DFT results

Within SevenNet-0 (machine-learned potential), CuHg2GaS4 in I-42m is found to have a formation energy of -0.34 eV/atom.
An atomically thin sheet of Ga2TeSe was studied in PBEsol+D3(BJ), where its computed bandgap equals 1.28 eV.
Within r2SCAN, VWB2 in Imm2 is found to have a formation energy of 0.08 eV/atom.
Within LDA, Ca2Pb2AsP in P4mm is found to have a Debye temperature Θ_D from the average sound velocity of 228.2 K.
ZnCdC2N4 in P-3m1 (3 + 3 superlattice) was studied in PBEsol, where its Hill shear modulus equals 24.19 GPa, its VRH-averaged elastic modulus E equals 67.53 GPa, its median of the energy distribution of optical transitions equals 6.509 eV, its ν_VRH equals 0.396, its longitudinal sound speed in the polycrystalline material equals 5.565 km s⁻¹ and its S-wave velocity of the polycrystalline material equals 2.308 km s⁻¹.
Zr4Mn3Rh in P4/mmm was studied in r2SCAN, where its magnetization M equals 0.85 Bohr magnetons per atom.
Ga2SeS in P6_3mc was studied in PET-OMat-S+D3(BJ) (machine-learned potential), where its formation energy equals -0.63 eV/atom.
HfZrB4 in P6/mmm (SL with (m, n) = (1, 1)) was studied in TM, where its cell volume per atom equals 9.9 Å³ per atom.
FeCo3Ga2 in Cmmm was studied in PBEsol, where its DOS within ~0.4 eV of E_F equals 0.599 states/eV per atom, its spin polarization near the Fermi level equals -1.43 % and its highest spin moment of any atom equals 2.737 μB.
RhLi2Ga in P2_1/m was studied in PBEsol, where its formation energy equals -0.41 eV/atom.
Ti2W2S5Se3 in Cm was studied in GAM, where its DOS within ~0.4 eV of E_F equals 0.540 states/eV per atom.
tetragonal ZrO2 was studied in HSE06, where its computed bandgap equals 5.74 eV. In experiments on ZrO2 (P42/nmc), the band gap is 5.8 eV (tetragonal).
TaZrInGa in P4mm was studied in LDA, where its computed bandgap equals 0.00 eV.
Within WC, RuO2 in P4_2/mnm is found to have a cell volume per atom of 10.4 Å³ per atom. When RuO2 (P42/mnm) is measured, the volume is 10.45 Å³/atom (diffraction).
Within PBEsol, Ti2SeS in P-6m2 (SL with (m, n) = (3, 3)) is found to have a cell volume per atom of 15.4 Å³ per atom.
Fe2CoNi2Ir7 in Cmm2 (SL with (m, n) = (2, 2)) was studied in PBEsol, where its DOS within ~0.4 eV of E_F equals 1.215 states/eV per atom, its spin polarization near the Fermi level equals 0.69 % and its highest spin moment of any atom equals 2.310 μB.